DFT results

compound & space group & case & theory & computed E$_{gap}$ [eV] & measured \\
\hline
2H-WS$_{2}$ & - & +1.2% shear strain between [1-100] and [0001] & DD-r2SCANH & 1.7 & unstrained WS2 (2H, P63/mmc): band gap 1.35 eV (single crystal, 300 K, indirect, optical absorption) \\
zirconium titanium molybdenum silicide ZrTiMo$_{2}$Si$_{2}$ & No. 31 & - & r2SCAN+SOC & 0.0 & - \\
sodium lithium selenide NaLiSe & No. 67 & - & DFT-HSE06 & 2.9 & - \\
α-N & No. 205 & +1.5% shear strain between [001] and [110] & DD-r2SCANH & 14.5 & N2 (Pa-3): optical gap 8.5 eV (film, 6 K, VUV absorption) \\